Calculations on a sheet of In2SSe (P3m1) (3 layers) with DFT-LDA (remark: doubtful) yield an ionization energy of 5.98 eV.
With SCAN, we obtain for a (010)-oriented AlAs2Ga2P surface (Cm) (4.0 Å film) an ionization energy of 5.70 eV.
With r2SCAN+D3(BJ), we obtain for a (11-20)-oriented AlAsGaSb surface (R3m) (8.3 Å film) an ionization energy of 5.15 eV.
Calculations on a (11-20)-oriented MgS4SeZn4 surface (R3m) (5.9 Å film) with PBEsol+D3 yield an ionization energy of 6.04 eV.
With optB88-vdW, we obtain for the (010) surface of La2YScO6 (Cm) (7.5 Å film) an ionization energy of 4.35 eV.
With r2SCAN meta-GGA, we obtain for the (11-20) surface of CuPt-ordered InGaAs2 (R3m) (4.2 Å film) an ionization energy of 5.44 eV.
With DFT (PBE), we obtain for the (0001) facet of geikielite (magnesium titanium trioxide) (R-3) (9.4 Å film) an ionization energy of 4.28 eV.
With r2SCAN+D3(BJ), we obtain for a sheet of gallium monoselenide (P-6m2) (2 layers) an ionization energy of 5.72 eV. Experimentally, GaSe (P-6m2) has an ionisation energy of 5.4 eV (ultraviolet photoemission in ultrahigh vacuum).
Calculations on a sheet of plumbous bromide (R-3m) (3 layers) with DFT (PBE) yield an ionization energy of 7.06 eV.
With r2SCAN+D4, we obtain for a sheet of diantimony triselenide (Pnma) (2 layers) an ionization energy of 5.13 eV. In the lab, Sb2Se3 (orthorhombic, Pbnm setting, Pnma) shows an ionisation energy of 5.13 eV ((100) face, XPS valence band edge and secondary electron cut-off).
With DFT-LDA, we obtain for a (11-20)-oriented wurtzite indium monoantimonide surface (4.7 Å film) an ionization energy of 5.19 eV. Experiment gives InSb (F-43m) an ionisation energy of 4.77 eV.
With DFT (PBE), we obtain for a sheet of Ge4SeTe3 an ionization energy of 4.29 eV.
Calculations on a (10-10)-oriented dipotassium hexafluorotitanate surface (P-3m1) (9.9 Å film) with r2SCAN+D3(BJ)-ATM yield an ionization energy of 7.85 eV.
With DFT (PBEsol), we obtain for neutral V_Pb in a sheet of O4PbSn3 (32-atom cell) (remark: doubtful) an ionization energy of 5.16 eV.
With DFT (PBEsol), we obtain for the (100) surface of In5P3As2 (I-4m2) (4.2 Å film) an ionization energy of 5.22 eV.
Calculations on a sheet of GaInSe2 (P-3m1) (1 layer) with PBE+D3(BJ) (remark: doubtful) yield an ionization energy of 6.05 eV.
With TPSS, we obtain for a sheet of dibismuth tritelluride (R-3m) (2 layers) an ionization energy of 5.00 eV. When Bi2Te3 (R-3m) is measured, the ionisation energy is 5.3 eV (photoemission threshold).
With HSE06@PBE, we obtain for a (010)-oriented Be3SSe2TeZn surface (Cm) (3.8 Å film) an ionization energy of 6.08 eV.
Calculations on the (110) surface of HgTe (F-43m) (11.5 Å film) with DFT (PBEsol) yield an ionization energy of 4.84 eV. In the lab, HgTe (F-43m) shows an ionisation energy of 5.5 eV (photoelectric threshold).
With AM05, we obtain for a (10-10)-oriented wurtzite aluminum monophosphide surface (P63mc) (16.8 Å film) an ionization energy of 5.58 eV.
Calculations on a (10-10)-oriented AlN2Sc surface (R-3m) (5.3 Å film) with DFT (PBE) yield an ionization energy of 4.50 eV.
With rSCAN, we obtain for a (110)-oriented niobium monophosphide surface (I41md) (8.2 Å film) an ionization energy of 4.04 eV.
With DFT-LDA, we obtain for a (110)-oriented chalcopyrite copper indium selenide surface (6.1 Å film) an ionization energy of 5.30 eV. As measured, CuInSe2 (I-42d) has an ionisation energy of 5.65 eV (single crystal, (011) face, photoelectron spectroscopy).
With r2SCAN meta-GGA, we obtain for a (10-10)-oriented CsNiCl3-type cesium cadmium tribromide surface (13.2 Å film) an ionization energy of 6.08 eV.
Calculations on a sheet of gallium monosulfide with DFT (PBEsol) yield an ionization energy of 6.31 eV.
With r2SCAN meta-GGA, we obtain for a (11-20)-oriented AlGaSb2 surface (R3m) (6.6 Å film) an ionization energy of 4.97 eV.
With HSE06@PBE, we obtain for Sn substituting for Ge in a sheet of MgGeBr6 (1 in 4) an ionization energy of 8.04 eV.
With DFT (PBE), we obtain for a (10-10)-oriented wurtzite cadmium monosulfide surface (P63mc) (10.7 Å film) an ionization energy of 5.89 eV. Experiment gives CdS (P63mc) an ionisation energy of 7.26 eV (photoemission).
With PBE+D3(BJ), we obtain for a sheet of BiMnSbTe4 (R3m) (2 layers) an ionization energy of 4.36 eV.
Calculations on a (100)-oriented BiKMg surface (P4/nmm) (7.3 Å film) with r2SCAN meta-GGA yield an ionization energy of 3.69 eV.
With DFT (PBE), we obtain for a sheet of alpha-molybdic anhydride (Pnma) (2 layers) an ionization energy of 8.44 eV. When MoO3 (Pnma) is measured, the ionisation energy is 9.5 eV.
With HSE06@PBE, we obtain for a sheet of α-plumbous oxide (3 layers) an ionization energy of 4.88 eV.